DFT results

Task: estimate the PBE+D3(BJ) result for an atomically thin sheet of tantalum disulfide (R$\bar{3}$m) (2 ML).
Answer: DOS(E$_F$) 0.481 states/eV per atom

Task: estimate the PBE result for CdInGaO$_4$ (Imma).
Answer: a-axis length 6.282 angstrom, b-axis lattice constant 6.499 angstrom, unit-cell parameter c 9.051 angstrom, calculated density 6.488 g/cm^3, average nearest-neighbor distance 2.088 angstrom and mean nearest-neighbour (NN) distance of gallium for a coordination number of 6 2.061 angstrom

Q: What does HSE06@PBE give for O$_\text{i}^{0}$ in stishovite (silica) (24-atom supercell)?
A: The calculated maximum gap around the Fermi energy is 7.198 eV and the calculated energy gap between occupied and unoccupied states is 7.198 eV.
In the lab, undoped SiO2 (P42/mnm) shows an optical gap of 8.75 eV (single crystal, 290 K, optical absorption threshold).

Q: What does PBE+D3(BJ) give for a sheet of Sb4SeS5 (Cm) (3 layers) (remark: doubtful)?
A: The CBM depth below vacuum is 4.9 eV.

Q: What does rigid-ion Morse (force field) give for SnSiGe$_2$O$_8$ (Immm)?
A: The bulk modulus B$_0$ is 259 GPa.

Q: What does r2SCAN give for a (0001) slab of alpha-quartz germanium dioxide (P3$_2$21) (film 9.6 angstroms in thickness) (remark: doubtful: it includes the strain energy of another functional's geometry)?
A: The surface energy σ is 0.6 J m-2.

Task: estimate the PBEsol result for Ti$_4$FeCo$_3$ (Im$\bar{3}$m).
Answer: volume per atom 13 Å3/atom

Q: What does PBEsol give for Ti$_4$Pt$_4$SnPb$_3$ (P$\bar{4}$3m)?
A: The electron band mass is 0.65 m_0.

Q: What does PBE give for Ti$_4$Mn$_2$BeOs (P4/mmm)?
A: The volume per atom is 14 Å3/atom.

Q: What does PBEsol give for a (1 1 0) slab of RuCoNiAl (F$\bar{4}$3m) (film 6.1 angstroms in thickness)?
A: The near-Fermi-level density of states (DOS, window half-width ≈ 0.2 eV) is 1.536 states/eV per atom, the spin polarisation near the Fermi level is -20.54 % and the maximum spin magnetic moment on a single atom is 1.433 Bohr magnetons.

Task: estimate the PBEsol result for a (101) thin film of Ni$_2$TlS$_2$ (thickness of about 7 Å, with substitution of the outermost S by O).
Answer: near-Fermi-level density of states (DOS, window half-width ≈ 0.2 eV) 0.951 states/eV per atom, spin polarisation near the Fermi level -34.91 % and maximum spin magnetic moment on a single atom 0.281 Bohr magnetons

Q: What does rev-vdW-DF2 give for Zr$_\text{Ti}$ in ordered Hf$_{0.5}$Ti$_{0.5}$Si (Pmc2$_1$) (12.5% Zr-doped)?
A: The near-Fermi-level density of states (DOS, window half-width ≈ 0.4 eV) is 0.362 states/eV per atom.